Mn₂P₂S₃Se₃ (Cm), biaxial ε∥ = -1%, (001) plane
functional: LDA
maximum site-projected spin moment: 4.397 μ_B
ΔE vs. the undeformed cell: 1.705 meV per atom
average in-plane stress (tensile positive): -1.381 GPa
observed: unstrained MnPS1.5Se1.5 (alloy, layered rhombohedral, MnPSe3 type, R-3): ordered moment 4.37 μB (for Mn, 15 K, neutron magnetic PDF)

SnCsClI₂ (Pmmm), -1% axial strain in the [010] direction
functional: GW (G0W0@PBE)
computed band gap: 2.61 eV

TaNbTe4 (P-6m2)
functional: r2SCAN
DOS near EF (about ±0.2 eV): 0.926 states/eV per atom

cubic ZrPbO₃ (Pm3̄m)
functional: HSE06@PBE
computed band gap: 3.48 eV

Zr₂GeSiO₈ (I4̄)
functional: LDA
electron band mass: 1.45 m0

BrF₃ (Cmc2₁), +2% axial strain in the [001] direction
functional: r²SCAN+D3(BJ)
remark: doubtful
V/N: 15.1 A^3/atom
observed: unstrained BrF3 (Cmc21): volume 16.07 Å³/atom (diffraction)

Cu₅Co₉ (P3m1)
functional: PBEsol
DOS near EF (about ±0.4 eV): 0.884 states/eV per atom
spin polarisation in the vicinity of the Fermi level: -53.46 %
maximum site-projected spin moment: 1.639 μ_B

Pd4GeSi3 (Pm)
functional: LDA
DOS near EF (about ±0.2 eV): 0.238 states/eV per atom

NbLi₄O₄ (I4/m), biaxial ε∥ = +2%, (001) plane
functional: PBE
DOS near EF (about ±0.2 eV): 0.029 states/eV per atom

HfSiO₄ (C2), at 4 GPa
functional: PBEsol
computed band gap: 4.90 eV
observed: HfSiO4 (amorphous) at ambient pressure: band gap 6.0 eV

TiGe₂O₆ (C2), biaxial ε∥ = -2%, (010) plane
functional: rigid-ion Morse (force field)
ΔE vs. the undeformed cell: 1.422 meV per atom
average in-plane stress (tensile positive): -0.677 GPa

Sc₂Ge₂Te₅ (P3̄m1), -1.2% axial strain in the [112̄0] direction
functional: HSEsol
computed minimum vertical band gap: 1.014 eV

VBiO₄ (P4̄m2), at 5 GPa
functional: PBE
N(EF): 0.236 states/eV per atom

CaNi5 (P6/mmm)
functional: PBEsol
V/N: 13.2 A^3/atom

Fe₃Y (R3̄m), biaxial ε∥ = -1%, (0001) plane
functional: PET-OMat-S (machine-learned potential)
ΔE vs. the undeformed cell: 1.499 meV per atom
average in-plane stress (tensile positive): -1.597 GPa

FeNi (Pm-3m)
functional: PBE
net magnetic moment μ: 1.76 μ_B/atom
observed: Fe0.5Ni0.5 (alloy, Fm-3m): saturation moment per atom 1.65 μB (magnetisation)

ordered MoS₁.₅Te₀.₅ (Imm2)
functional: PBE+D3(BJ)
computed minimum vertical band gap: 0.661 eV

NbTaCN (P6̄), -2% axial strain in the [0001] direction
functional: PBE
DOS near EF (about ±0.4 eV): 0.388 states/eV per atom
ΔE vs. the undeformed cell: 8.136 meV per atom
tension-positive uniaxial stress: -10.86 GPa

SnPb (I4̄m2)
functional: PET-OMat-S (machine-learned potential)
V/N: 30.7 A^3/atom

TiBiO₃ (Pm3̄m), at 2 GPa
functional: PBEsol
V/N: 11.9 A^3/atom

CdGeO₂Br₂ (Pmm2), at 6 GPa
functional: PBE+D3(BJ)
computed band gap: 0.25 eV

ordered Hf₀.₅Ti₀.₅O₂ (Pmmm), biaxial ε∥ = -2%, (001) plane
functional: r2SCAN
largest Ti–ligand distance in the first coordination shell: 2.051 Å
lattice strain perpendicular to the (001) planes: 0.767 %

α-Zr (P63/mmc)
functional: PBEsol
DOS near EF (about ±0.2 eV): 1.008 states/eV per atom
average Fermi velocity: 3.409 10⁵ m/s

Sn₂SiGe₃ (Cm)
functional: r2SCAN
V/N: 26.1 A^3/atom

In3AlBi4 (P3m1)
functional: MACE-MPA-0+D3(BJ) (machine-learned potential)
B0: 39 GPa

In4AsSb3 (P3m1)
functional: rSCAN
remark: doubtful
DOS near EF (about ±0.2 eV): 0.029 states/eV per atom

ordered Hf₀.₂₅Ti₀.₇₅O₂ (C222), biaxial ε∥ = +1.5%, (010) plane
functional: PBEsol
ΔE vs. the undeformed cell: 4.580 meV per atom
average in-plane stress (tensile positive): 4.255 GPa

NbMoS4, sheet, +3% uniaxial strain in its plane, at right angles to a shortest lattice vector
functional: r2SCAN
electron work function: 6.17 eV

ordered Na₀.₅Li₂.₅Bi (P3m1)
functional: PBEsol
remark: without LO-TO splitting
highest optical phonon frequency at Γ: 366 cm-1

ordered Ga₀.₇₅Al₀.₂₅As (Amm2)
functional: r2SCAN
electron band mass: 0.07 m0

Mo₃Ta (Pm3̄n)
functional: PBEsol
wavenumber of the lowest-lying optical phonon at the Brillouin zone centre (negative if imaginary): 97.65 cm-1

TiK₂O₃ (Immm)
functional: PBE+U
remark: doubtful
reciprocal of the direction-averaged inverse hole effective mass: 1.250 m0